Calculated properties

Within PBE, O6 Sn1 Sr2 Ti1 (space group I4/m, no. 87) ([001] axis strained uniaxially by +2%) is found to have an elastic strain energy of 3.259 meV per atom and a tension-positive uniaxial stress of 4.078 GPa.
Zn3InAlO6 (space group R3m) (+1% uniaxial strain along [0001]) was studied in r2SCAN, where its volume per atom equals 11.5 Å3/atom.
Within PW91, Bi2 La1 (space group Cmce, no. 64) (using the YBi2 cell parameters) is found to have a computed band gap of 0.00 eV.
C3 Ge4 Si4 Zr3 (space group R3m, no. 160) was studied in PBEsol (remark: doubtful: it includes the strain energy of another functional's geometry), where its E_f equals 0.17 eV per atom.
ordered Cd0.5Zn0.5Se (space group R3m, no. 160) was studied in PBEsol, where its volume per atom equals 25.2 Å3/atom.
Within optB86b-vdW, a sheet of HfPtS2Te2 (+1% uniaxial strain in its plane, at right angles to a shortest lattice vector) (remark: doubtful) is found to have a WF of 4.65 eV.
As measured, unstrained Fe0.5Ni0.5 (alloy, Fm-3m) has a saturation moment per atom of 1.69 μB (experimental value quoted from Swartzendruber et al.). L10 FeNi (-1% biaxial strain parallel to (001)) was studied in AM05, where its net magnetic moment μ equals 1.55 μB per atom.
Within PBEsol, Ge3Si3N8 (space group R3) (-3.6% uniaxial strain along [0001], other dimensions held) is found to have a CBM effective mass of 0.45 m₀.
rhombohedral BaTiO3 (space group R3m, no. 160) (+1% biaxial strain parallel to (0001)) was studied in PET-MAD-S 1.6+D3(BJ) (machine-learned potential), where its elastic strain energy equals 2.465 meV per atom and its average of the two in-plane principal stresses (tension taken as positive) equals 2.983 GPa.
Within PBEsol, HfTaN2 (space group P-6m2) (at 2 GPa) is found to have a lattice parameter a of 3.009 Å, a c-axis length of 5.500 Å, a D_calc of 14.92 g cm⁻³, a mean nearest-neighbour (NN) spacing of 2.202 Å, a shortest Hf–neighbor distance in the first coordination shell of 2.243 Å and a d_max from Hf to its first coordination shell of 2.243 Å.
WMoO6 (space group I4/mmm) (at 2.5 GPa) was studied in MACE-MPA-0 (machine-learned potential), where its volume per atom equals 14.2 Å3/atom.
Within PBE, α-LiAlO2 (space group R-3m, no. 166) is found to have a computed band gap of 6.18 eV.
Within PBE, Ca1 In10 Rh2 Zr1 (space group Pmmm, no. 47) is found to have a volume per atom of 23.0 Å3/atom.
Fe2 Ni1 Pt1 (space group Pmmm, no. 47) was studied in LDA, where its E_f equals -0.07 eV per atom.
Measurements on Ag (P63/mmc) find a volume of 17.81 Å³/atom (diffraction). Within PBE+D3(BJ), 2H-Ag is found to have a volume per atom of 17.0 Å3/atom.
Within PBEsol, Hf1 N2 W1 (space group Imm2, no. 44) (remark: doubtful: it includes the strain energy of another functional's geometry) is found to have an E_f of -1.01 eV per atom.
Within r2SCAN, Co2 Ge4 O14 Pb3 (space group P1, no. 1) is found to have a maximum local spin moment of 2.920 μB.
Within PBE, monoclinic HfO2 (+3% axial strain along [010] at fixed cross-section) is found to have a CBM effective mass of 1.28 m₀.
Ge1 Pb1 (space group F-43m, no. 216) (using the SnGe cell parameters) was studied in PBEsol, where its average DOS within approximately ±0.2 eV of the Fermi level equals 0.122 states/eV per atom.
Within WC, a sheet of Fe1 I2 is found to have a net magnetic moment μ of 1.33 μB per atom.
When HfSe2 (P-3m1) is measured, a = 3.748, c = 6.159 Å (octahedral coordination) and the density is 7.46 g/cm³. 1T-HfSe2 (space group P-3m1, no. 164) was studied in PBE+D3(BJ), where its lattice parameter a equals 3.714 Å, its c-axis length equals 6.080 Å, its D_calc equals 7.692 g cm⁻³ and its mean nearest-neighbour (NN) spacing equals 2.666 Å.
Within MACE-MPA-0 (machine-learned potential), ScAl3N4 (space group P-43m) is found to have a volume per atom of 11.6 Å3/atom.
Experimentally, unstrained Mo1 N1 (hexagonal) has a density of 9.2 g/cm³ (298 K). Within LDA, Mo1 N1 (space group P6_3/mmc, no. 194) (+2% biaxial strain parallel to (0001)) is found to have a lattice parameter a of 2.874 Å, a c-axis length of 11.10 Å, a D_calc of 9.196 g cm⁻³, a mean nearest-neighbour (NN) spacing of 2.150 Å, a shortest Mo–neighbor distance in the first coordination shell of 2.136 Å and a d_max from Mo to its first coordination shell of 2.191 Å.
As measured, unstrained Ga1 P1 (F-43m) has a smallest direct gap of 2.78 eV (298 K, at zone centre). Ga1 P1 (space group P6_3mc, no. 186) (using the InP cell parameters) was studied in HSE06, where its computed minimum direct energy gap equals 0.374 eV.